DFT results

Within WC, LiRu2Tl (I4/mmm) is found to have a mean density of states in a window of roughly ±0.2 eV centred on EF of 1.333 states/eV per atom, an average Fermi velocity of 3.680 10⁵ m/s, a spin polarization around the Fermi energy of -1.84 % and a largest local magnetic moment (spin contribution) of 0.579 μB. In experiments on LiAl (NaTl type, Fd-3m) at ambient pressure, the band gap is 0 eV (metallic, no gap). Within DFT-PBE, beta-lithium aluminide (external pressure of 2.5 GPa) is found to have a theoretical band-gap energy of 0.00 eV. Within DFT-PBE, hexagonal lanthanum chloride is found to have a lowest optical phonon frequency at Γ (imaginary shown as negative) of 76.39 cm⁻¹. Within DFT (LDA), TaNiAl2 (I4/mmm) is found to have a mean density of states in a window of roughly ±0.2 eV centred on EF of 0.826 states/eV per atom and an average Fermi velocity of 2.673 10⁵ m/s. Within DFT-PBE, Ba2ZrPbO6 (P4/mmm) (ε_biax = +3% in the (001) plane, all other strains zero) is found to have a mean NN distance of 2.339 Å, a distance from zirconium to the closest atom in its first coordination shell of 2.071 Å and a largest Zr–ligand distance in the first coordination shell of 2.211 Å. MgZn2O3 (P-3m1) was studied in rigid-ion Morse (force field), where its energy difference ΔE with respect to the P3m1 phase equals -82.83 meV/atom. Within HSE06@PBE, a freestanding sheet of InSbS3 (remark: doubtful) is found to have a CBM depth below vacuum of 4.43 eV. In the lab, GaAlO3 (alloy, R-3c) shows a band gap of 6.45 eV (film, XPS energy-loss onset). GaAlO3 (R-3) was studied in HSE06@PBE, where its theoretical direct gap Eg,dir equals 5.597 eV. When LaFeO3 (orthorhombic perovskite, Pnma) at ambient pressure is measured, the saturation moment per atom is 0.0088 μB (single crystal, in a saturating field, weak ferromagnetic moment of canted antiferromagnet). Within PW91, cubic lanthanum ferrite (Pm-3m) (external pressure of 5 GPa) (remark: doubtful) is found to have a net spin moment of 0.53 Bohr magnetons per atom. Within vdW-DF, RbAgGeF6 (P3m1) (remark: doubtful: it relaxed to a cell whose proportions differ from the given one's by over 8%) is found to have an average electron effective mass of 0.61 mₑ. Within DFT-PBE, Al4PAs2Sb (Amm2) is found to have an E_f of -0.39 eV per atom. CuNi5O8 (R-3m) was studied in PBE+U, where its net spin moment equals 0.05 Bohr magnetons per atom.